Calculated properties

Task: estimate the HSEsol result for a (0 1 0)-oriented Hg2ZnTe3 surface in Imm2 (13.8 Å thick layer).
Answer: IP 5.47 eV

Q: What does HSE06@PBE give for the (0 0 1) face of clausthalite (lead selenide) (9.3 Å thick layer)?
A: The IP is 4.79 eV.

Q: What does RPBE give for the neutral Br vacancy in ordered KCl0.5Br0.5 in R-3m (28 atoms/cell)?
A: The theoretical largest E_g near the Fermi energy is 4.005 eV and the theoretical energy separation between the highest filled and lowest empty states is 0.022 eV.

Q: What does DFT (PBEsol) give for a (1 1 0)-oriented PdNiGeSi surface in Pmm2 (7.0 Å thick layer)?
A: The electron work function is 4.83 eV.

Q: What does DFT (PBEsol) give for the (100) surface of FeMoSi2 in P21 (14.0 Å film)?
A: The surface energy σ is 2.98 J/m^2.

Q: What does rev-vdW-DF2 give for an ultrathin sheet of MnOF in Pnma (thickness of 2 layers)?
A: The net magnetic moment μ is 1.33 Bohr magnetons per atom.

Task: estimate the PET-OMat-S (machine-learned potential) result for VF2 in P42/mnm.
Answer: V/N 13.2 Å³/atom
When it is measured, the volume is 12.44 Å³/atom (diffraction).

Q: What does r2SCAN meta-GGA give for an ultrathin sheet of ordered Mo0.5W0.5S2 in C2/m (thickness of 3 layers)?
A: The CBM depth below vacuum is 4.28 eV.

Q: What does PBEsol+D3 give for diindium pentatelluride in Cmc2_1?
A: The theoretical smallest valence-to-conduction band gap at the same k-point is 0.781 eV.

Task: estimate the r²SCAN+rVV10 result for HfCoNiSi2 in C2/m.
Answer: theoretical band gap E_g 0.00 eV

Task: estimate the PBE0@PBE result for the (110) surface of thortveitite-type In2Ge2O7 in C2/m (10.5 Å film).
Answer: IP 9.20 eV

Q: What does DFT (PBE) give for Pd substituting for Cu in Be2Cu in Fd-3m (12.5% Pd)?
A: The N(E) within ~0.4 eV of E_F is 0.173 states/eV per atom.